Computed values

formula & space group & system & experiment & method & remark & result \\
\hline
Na₃GaF₆ & Fm3̄m & - & - & PBEsol & - & m_e* 0.55 mₑ \\
KLaRu2O6 & Amm2 & +2.4% biaxial strain in the (001) plane & - & PBEsol & - & distance from ruthenium to the furthest atom in its first coordination sphere 2.075 angstrom; out-of-plane strain normal to (001) -2.405 % \\
LiF & Pm3̄m & - & LiF (rock salt, Fm-3m): band gap = 13.7 eV (mostly low-temperature values) & B3LYP & - & calculated bandgap 10.64 eV \\
Sc₂In₂Al₃N₇ & R3m & (0001) in-plane biaxial strain of -2% & - & PBEsol & - & cell volume per atom 10.0 Å³ per atom \\
YAlPAs & R3m & - & - & PBEsol & - & m_e* 0.57 mₑ \\
ordered Zn₀.₅Cd₀.₂₅Hg₀.₂₅Te & P4̄2m & - & - & Stillinger-Weber (force field) & - & cell volume per atom 31.0 Å³ per atom \\
ScInGaN₃ & Imm2 & (001) in-plane biaxial strain of -2.4% & - & PBEsol & - & distance from gallium to the furthest atom in its first coordination sphere 1.976 angstrom; out-of-plane strain normal to (001) 3.022 % \\
Cs2Na2Sb2O5 & Cm & -1% biaxial strain in the (010) plane & - & MACE-MPA-0 (machine-learned potential) & - & cell volume per atom 25.3 Å³ per atom \\
Ir₂PtCoSi₄ & Pm & - & - & PBEsol & - & DOS near E_F (about ±0.2 eV) 0.248 states/eV per atom \\
NaFeO2 & C2/m & +2% uniaxial strain along [001] & unstrained NaFeO2 (Pna21): volume = 13.60 Å³/atom (diffraction) & PET-OMat-S (machine-learned potential) & - & cell volume per atom 11.1 Å³ per atom \\
Zr₃S₄Se₂ & P3̄m1 & - & - & rVV10 & - & calculated bandgap 0.53 eV \\
ordered WS₀.₅Se₁.₅ & P3m1 & - & - & GFN1-xTB (tight binding) & - & direction-averaged hole mass m_h (harmonic mean) 0.758 mₑ \\
PbZrO3 & Amm2 & +2% biaxial strain in the (001) plane & - & PET-MAD-S 1.6 (machine-learned potential) & - & ΔE vs. the undeformed cell 9.634 meV per atom; mean in-plane normal stress in the tension-positive convention 5.165 GPa \\
WS2 & - & sheet, +2% biaxial strain in its plane & - & r2SCAN & without LO-TO splitting & highest Γ-point phonon frequency 425 1/cm \\
SnSrHf₂O₆ & P4/mmm & - & - & PBEsol & without LO-TO splitting & highest Γ-point phonon frequency 793 1/cm \\
Au₃SbS₃ & R3c & - & - & PBEsol & - & cell volume per atom 21.2 Å³ per atom \\
Sb₂SSeI₂ & - & 2D form, under an in-plane biaxial strain of -1.5% & - & PBE+D3 & doubtful & m_e* 0.49 mₑ \\
Cd₅ZnS₆ & P3m1 & - & - & HSE06 & - & calculated direct gap E_g,dir 2.353 eV \\
Ge2STe & Cm & +2% biaxial strain in the (001) plane, other dimensions held & - & r2SCAN & - & m_e* 0.25 mₑ \\
BaPb₂Zr₃O₉ & Amm2 & +1% axial strain in the [100] direction & - & PBEsol & - & unit-cell parameter a 12.57 angstrom; b 5.867 angstrom; length of lattice vector c 5.954 angstrom; density 7.333 g/cm^3; mean NN distance 2.145 angstrom; shortest Pb–X distance (X in the first shell) 2.355 angstrom \\
BiMnSe₃ & C2/m & - & - & r²SCAN+rVV10 & - & largest atomic spin magnetic moment 3.300 μB \\
GeSe & - & 2D form & - & PBEsol & - & CBM depth below vacuum 3.42 eV \\
GdScO₃ & P3m1 & - & - & SevenNet-0 (machine-learned potential) & - & heat of formation -3.44 eV/atom \\
AuGaSeTe & R3m & - & - & optB88-vdW & - & heat of formation -0.06 eV/atom \\